Calculated properties

| Formula | Space group | Case | Theory | Remark | Result | observed |
|---|---|---|---|---|---|---|
| In₂GaP₃ | P3m1 | -1% biaxial strain in the (0001) plane | PBE | - | calculated band gap 0.47 eV | - |
| BaSrF₄ | R3̄m | - | PBEsol | - | B0 68 GPa | - |
| NbSeSCl₂ | - | 2D form, on the lattice of NbSeSBr2 | PBE | - | electron affinity χ 3.82 eV | - |
| ScGa₃O₆ | Cm | - | GFN1-xTB (tight binding) | - | cell volume per atom 10.8 Å3/atom | - |
| Mg3Sb2 | P-3m1 | - | PET-OMAD-S (machine-learned potential) | - | B0 45 GPa | bulk modulus = 38 GPa (trigonal CaAl2Si2-type, 300 K, equation of state fit to powder XRD) |
| In₃AlN₄ | Cm | - | PBEsol | - | ⟨dNN⟩ (In site, 4-fold coordination) 2.141 Å | - |
| In2AlP2As | P3m1 | - | PBEsol | - | enthalpy of formation -0.28 eV per atom | - |
| MgZn₃S₄ | P3m1 | on the lattice of CdZn3S4 | PBEsol | - | Hill-averaged shear modulus GH 28.22 GPa; Young's modulus (Voigt–Reuss–Hill average) 73.91 GPa; elastic stiffness constant C11 105.7 GPa; elastic stiffness constant C12 47.91 GPa; elastic stiffness constant C13 37.47 GPa | - |
| TiSi | Fm3̄m | - | r2SCAN | - | cell volume per atom 16.5 Å3/atom | - |
| HfZrSn₂Se₈ | - | 2D form, +3% biaxial strain in its plane | revPBE | doubtful | density of states within about 0.2 eV of the Fermi energy 0.187 states/eV per atom | - |
| Hf3Si3N8 | P-6 | - | PBE | doubtful | cell volume per atom 13.8 Å3/atom | - |
| Co₄GeSi₃ | P2₁ | +2.4% uniaxial strain along [010] | r2SCAN | - | density of states within about 0.4 eV of the Fermi energy 0.484 states/eV per atom; strain energy 4.527 meV per atom; uniaxial tensile stress (negative in compression) 5.417 GPa | - |
| SrCaTe2 | P4/mmm | - | GW (G0W0@PBE) | - | calculated band gap 2.93 eV | - |
| CaMg₂Sb₂ | P3̄m1 | +0.75% biaxial strain in the (0001) plane | PBEsol | - | cell volume per atom 28.1 Å3/atom | unstrained CaMg2Sb2 (P-3m1): volume = 28.51 Å³/atom (diffraction) |
| δ-HfN | - | - | PBEsol | - | density of states within about 0.2 eV of the Fermi energy 0.310 states/eV per atom; average Fermi velocity 10.76 10⁵ m/s | - |
| NbN | Fm3̄m | - | PBE | - | density of states within about 0.2 eV of the Fermi energy 0.498 states/eV per atom; average Fermi velocity 8.283 10⁵ m/s; Hill-averaged shear modulus GH 134.1 GPa; Young's modulus (Voigt–Reuss–Hill average) 351.3 GPa; elastic stiffness constant C11 654.0 GPa; elastic stiffness constant C12 135.6 GPa | shear modulus = 165 GPa (Voigt average of elastic constants measured by neutron scattering), Young's modulus = 360 GPa (cubic, 298 K), C11 = 608 GPa (295 K, neutron scattering), C12 = 134 GPa (295 K, neutron scattering) |
| PbFCl-type LaSF | - | - | HSE06 | - | calculated minimum direct band gap 2.316 eV | band gap = 2.71 eV (powder, diffuse reflectance) |
| Ba2Hf2N3F3 | P4mm | - | PET-MAD-S 1.6 (machine-learned potential) | doubtful: it relaxed to a cell whose proportions differ from the given one's by over 8% | enthalpy of formation -2.49 eV per atom | - |
| RhPtAl2 | P4/mmm | - | PBEsol | without LO-TO splitting | top zone-centre optical mode 394 cm⁻¹ | - |
| ScSbSeTe2 | Imm2 | on the lattice of AsSbSeTe2 | PBEsol | - | mean nearest-neighbour distance 2.837 Å; ⟨dNN⟩ (Sc site, 6-fold coordination) 2.873 Å | - |
| SnGe2Se2Te | P3m1 | - | rev-vdW-DF2 | - | enthalpy of formation -0.26 eV per atom | - |
| Co₂PbSb₃O₈ | Ama2 | - | r2SCAN | - | max. atomic spin moment ms 2.920 Bohr magnetons | - |
| Ac₂ZnGe | Fm3̄m | - | PET-OMat-S (machine-learned potential) | - | Hill-averaged shear modulus GH 21.22 GPa; Young's modulus (Voigt–Reuss–Hill average) 54.90 GPa; elastic stiffness constant C11 67.90 GPa; elastic stiffness constant C12 32.50 GPa; elastic stiffness constant C44 23.96 GPa; Poisson's ratio (Voigt–Reuss–Hill average) 0.293 | - |
| Hg2ZnSTe2 | P3m1 | - | PBE | - | calculated band gap 0.00 eV | - |
| Ti₄MoC₅ | R3̄m | - | PBE | - | length of lattice vector a 3.060 Å; unit-cell edge length c 37.74 Å; ρ 5.655 g/cm^3; mean nearest-neighbour distance 2.164 Å; minimum first-shell coordination distance d_min of Mo 2.175 Å; longest Mo–X distance (X = first-shell neighbor) 2.175 Å | - |
| Ga2PAs | R3m | - | GFN1-xTB (tight binding) | - | B0 62 GPa | - |
| Al₄PAs₃ | Amm2 | +0.75% biaxial strain in the (001) plane | PBE | - | cell volume per atom 23.1 Å3/atom | - |
| MnPdGe | P6̄2m | on the lattice of TiPdGe | PBE | - | density of states within about 0.2 eV of the Fermi energy 0.448 states/eV per atom; near-EF spin polarization -42.55 %; max. atomic spin moment ms 3.422 Bohr magnetons | - |
| YSc2N3 | P-3m1 | - | LDA | - | B0 208 GPa | - |
| ZnTiCTe | R3m | - | PBE | - | B0 45 GPa | - |
| Hf₃NbO₈ | Cmmm | - | r2SCAN | - | cell volume per atom 10.6 Å3/atom | - |
| W2MoSi6 | C222 | +1% biaxial strain in the (001) plane | PBEsol | - | longest W–X distance (X = first-shell neighbor) 2.688 Å; out-of-plane strain normal to (001) -0.627 % | - |